According to r²SCAN, ScZn2Ge3 (I4/mmm, No. 139) has a net spin moment of 0.0 μB/atom.
At the r²SCAN level, Mn2Al2O7 (P2/m, No. 10) shows an E_f of -2.6 eV per atom.
According to r2SCAN+U, MgCoFe2Mo2O8 (C2/m, No. 12) has a net spin moment of 0.1 μB/atom.
At the r²SCAN level, Ni3Ga2Ge (Pnma) shows a mass density of 8.16 g/cm³, an energy relative to competing phases of 88 meV per atom, an atomisation energy per atom of 4.19 eV per atom and a density of states at the Fermi level of 0.40 per eV per atom.
According to r2SCAN+rVV10, Cu3As (tricopper arsenide) (P-3m1, No. 164) (spin polarisation off) has a mean atomic volume of 14 Å³/atom. As measured, Cu3As (P-3c1) has a volume of 13.48 Å³/atom (diffraction).
At the r²SCAN level, CsTe3I (P2/c) shows a mass density of 4.44 g/cm³, an energy relative to competing phases of 59 meV per atom and an atomisation energy per atom of 2.40 eV per atom.
According to r²SCAN, MgGeSb2 (I-42d, No. 122) has a relative total energy ΔE in the α-NaFeO2 structure of 168 meV per atom.
At the r²SCAN level, ScIn3O6 (R-3) shows a computed E_g of 2.7 eV.
At the r2SCAN+rVV10 level, Cu3Nb2N3S (Pca2_1, No. 29) shows a computed E_g of 0.0 eV.
According to r²SCAN, a (001)-oriented surface of Ba3Ta4ReO15 (P4/mbm, No. 127) has a surface formation energy of 1.2 J/m2.
At the HSE level, Ag3(HSeO4)(SeO4) (P1, No. 1) shows a computed smallest direct gap of 2.85 eV.
According to r²SCAN, AgInCr4Se8 (F-43m, No. 216) has a shear modulus μ of 28 GPa and an E of 74 GPa.
According to r²SCAN, Mn6CoOs2 (C2/m, No. 12) has an E_f of -0.1 eV per atom.
According to r²SCAN, Mn2Hf3MoN3 (P4/mmm, No. 123) has a mean atomic volume of 12 Å³/atom.
According to r²SCAN, Ti5Si2O (C2/m, No. 12) has a mean atomic volume of 14 Å³/atom.
At the r²SCAN level, Fe3Co2Rh3 (R-3m, No. 166) shows an E_f of -0.2 eV per atom.